Ba2LaNbO6 in C2/m, No. 12, +2% strain applied along the [100] axis | HSE06 | length of lattice vector a 10.71 Å | b lattice parameter 6.059 Å | length of lattice vector c 6.170 Å | D_calc 6.183 g/cm³ | avg. NN distance r_NN 2.171 Å | shortest La–neighbor distance in the first coordination shell 2.376 Å
Rh4Sn3Pb5 in P-43m, No. 215, -1.2% strain applied along the [110] axis | HSEsol+SOC | calculated bandgap energy 0.00 eV
HfWO4 in I41md, No. 109 | HSE06 | volume per atom 11.8 Å^3/atom
Mg4PdTl in I422, No. 97 | PBEsol | D(E) averaged from about 0.2 eV below to about 0.2 eV above E_F 0.354 states/eV per atom
BeZn2SSe2 in Imm2 | PBEsol | one-third of the trace of the high-frequency dielectric tensor 6.592 | mean long-wavelength refractive index 2.567
CB4Cl6O in R3m, No. 160, under 1.5 GPa pressure | rVV10 | wavenumber of the lowest-lying optical phonon at the Brillouin zone centre (negative if imaginary) 37.17 cm-1
WPd4 in I4/m, No. 87, using the WNi4 cell parameters | PBEsol | product of resistivity and electron mean free path along the c direction 9.069 10⁻¹⁶ Ω m²
Sr4Au4BiSb3 in P-43m, No. 215 | MACE-MPA-0 (machine-learned potential) | volume per atom 29.7 Å^3/atom
2H-silver aluminium oxide, (11-20)-plane biaxial strain: +1.5%, cell clamped out of plane | M06-2X | calculated bandgap energy 6.26 eV [experiment: unstrained AgAlO2 (Pna21): band gap = 2.83 eV]
CaPN in P21/m, No. 11 | PBEsol | bulk modulus B_0 77 GPa
Li2Zn in Cmcm, No. 63 | r2SCAN (remark: without LO-TO splitting) | highest-frequency Γ mode without LO–TO splitting 421 cm-1
CsSbO2 in C2/c | HSE06 | E_f -1.48 eV atom⁻¹
Na3Ag2F4Br in Cm, No. 8 | r2SCAN | D_calc 4.570 g/cm³ | avg. NN distance r_NN 2.274 Å | length of lattice vector a 10.93 Å | b lattice parameter 5.200 Å | length of lattice vector c 7.774 Å | β (conventional cell) 133.6 deg
CsKPdH2 in I4mm, No. 107 | PBEsol | electron band mass 0.36 m0
Na2Li2ZrO4 in C2/m, No. 12 | r2SCAN+D3(BJ)-ATM | electron band mass 0.65 m0
Ta3W2Mo in P3m1, No. 156 | PET-MAD-S 1.6 (machine-learned potential) | wavenumber of the lowest-lying optical phonon at the Brillouin zone centre (negative if imaginary) 114.9 cm-1